Simulation summary

Zn2MgCd3O6 (No. 157) / MACE-MPA-0 (machine-learned potential) / volume 14.6 A^3/atom
wurtzite BeO / PBE / volume 7.1 A^3/atom [measured: volume 6.90 Å³/atom (diffraction)]
NbSSe (No. 164) / GFN1-xTB (tight binding) / volume 17.1 A^3/atom
Mn2LuCsO6 (No. 187), at 1.5 GPa / PBE / volume 12.9 A^3/atom
NaAgBr2 (No. 166) / PET-MAD-S 1.6 (machine-learned potential) / volume 25.2 A^3/atom
Ta2ZrC3 (No. 15) / PBE / volume 11.7 A^3/atom
CdAl (Fd-3m) / MACE-MPA-0 (machine-learned potential) / volume 20.6 A^3/atom
Sn2CoAu (No. 156) / r2SCAN / volume 19.4 A^3/atom
ZrAl2SrO6 (No. 155), at 4.5 GPa / rigid-ion Morse (force field) / volume 10.2 A^3/atom
BiAuCs2Br6 (No. 123), at 4 GPa / SevenNet-l3i5 (machine-learned potential) / volume 33.5 A^3/atom
CuAu-ordered AlGaAs2 (P-4m2) / GFN1-xTB (tight binding) / volume 22.8 A^3/atom
cubic AlP, +2% biaxial strain in the (001) plane / PBE / volume 21.6 A^3/atom
Ga2TeSe (P-3m1), P-3m1 order with 15% unlike pairs / SevenNet-l3i5+D3(BJ) (machine-learned potential) / volume 27.6 A^3/atom
SnSiGe2 (P31m), -3% biaxial strain in the (0001) plane / PBEsol / volume 23.7 A^3/atom
W2NbSiGe5 (No. 8) / PBE / volume 15.6 A^3/atom
BiNbLi2O6 (No. 146), +1.5% biaxial strain in the (0001) plane / MACE-MPA-0 (machine-learned potential) / volume 12.7 A^3/atom
ordered Hg0.5Zn0.5S0.5Te0.5 (No. 160) / MACE-MPA-0 (machine-learned potential) / volume 28.3 A^3/atom
SnPbSeTe (No. 123), +3% biaxial strain in the (001) plane / PBEsol / volume 31.8 A^3/atom
Ba2SbTaO6 (No. 123) / MACE-MPA-0 (machine-learned potential) / volume 15.6 A^3/atom
VTaN2 (No. 187) / r2SCAN / volume 9.8 A^3/atom
LuYLa2O6 (No. 156), -2% biaxial strain in the (0001) plane / SevenNet-l3i5 (machine-learned potential) / volume 14.7 A^3/atom
cubic AlLaO3 (No. 221), +1.5% uniaxial strain along [110] / r2SCAN+D3(BJ) / volume 10.9 A^3/atom [measured: unstrained AlLaO3 (Pm-3m): volume 11.11 Å³/atom (diffraction)]
Ag3Bi2SbSe6 (P-3m1) / SevenNet-l3i5 (machine-learned potential) / volume 25.0 A^3/atom
RuZrN (No. 31) / MACE-MPA-0 (machine-learned potential) / volume 13.3 A^3/atom